## hexagonal Zr$_3$N$_2$S (P6$_3$/mmc)
DFT-PBEsol results
density of states within about 0.4 eV of the Fermi level: 0.299 states/eV per atom
shear modulus (Hill average): 135.3 GPa
Young's modulus (Hill average): 336.6 GPa
elastic constant C11: 363.1 GPa
elastic constant C12: 132.9 GPa
elastic constant C13: 150.5 GPa

## TiSiC2 (Pmn21)
DFT-r2SCAN results
remark: doubtful
hole mass (harmonic mean over directions): 1.445 m_e

## rhombohedral ZnScAsSe (R3m)
optB88-vdW results
calculated band gap: 1.27 eV

## hexagonal tungsten carbide, +2.4% strain along [0001], no Poisson relaxation
DFT-PBEsol results
remark: without LO-TO splitting
highest zone-center phonon: 590 cm⁻¹

## cubic Sc$_2$PdAu (Fm-3m)
PET-OMat-S (machine-learned potential) results
volume: 19.0 Å³ per atom

## tetragonal Ir$_2$PdGa (P4/mmm)
DFT-r2SCAN results
formation energy: -0.05 eV per atom

## tetragonal V$_2$Ru$_3$In (P4/mmm)
WC results
density of states within about 0.2 eV of the Fermi level: 0.998 states/eV per atom

## trigonal YTi$_2$N$_3$ (P-3m1), lattice parameters set to YHf$_2$N$_3$ values
HISS results
density of states within about 0.2 eV of the Fermi level: 0.305 states/eV per atom

## smithsonite (zinc carbonate), under an applied pressure of 1.5 GPa
DFT-PBEsol results
volume: 9.2 Å³ per atom
measured: ZnCO3 (R-3c) at ambient pressure: volume 9.39 Å³/atom (diffraction)

## orthorhombic ordered Fe$_2$Sb$_{0.5}$As$_{0.5}$ (Imma)
DFT-PBEsol results
density of states within about 0.4 eV of the Fermi level: 0.971 states/eV per atom
spin polarisation near the Fermi level: -23.97 %
highest zone-centre vibration of the computed cell: 294.4 cm⁻¹
largest spin moment on one atom: 2.535 μB
energy of mixing from Fe2As and Fe2Sb in the P4/nmm structure: 63.61 meV/atom

## orthorhombic CrGaS$_3$ (Cmc2$_1$)
DFT-HSE06 results
magnetic moment: 0.60 μB per atom

## monoclinic Ba$_2$LaZrO$_6$ (C2/m), under an applied pressure of 8 GPa
DFT-HSE06 results
volume: 15.7 Å³ per atom

## trigonal HfTiGe$_2$C$_4$ (P3m1)
AM05 results
formation energy: 0.27 eV per atom

## hexagonal KLuO$_2$ (P6$_3$/mmc), shear strain of +4.5% between the [1-100] and [11-20] directions
DFT-HSE06 results
remark: without LO-TO splitting
highest zone-center phonon: 510 cm⁻¹

## BeZnSn2N4 (I-4)
DFT-PBEsol results
remark: without LO-TO splitting
highest zone-center phonon: 642 cm⁻¹

## CaAl2Te4 (P4/nbm)
DFT-PBEsol results
remark: doubtful
mean electronic relative permittivity: 8.779
long-wavelength refractive index (mean over directions): 2.963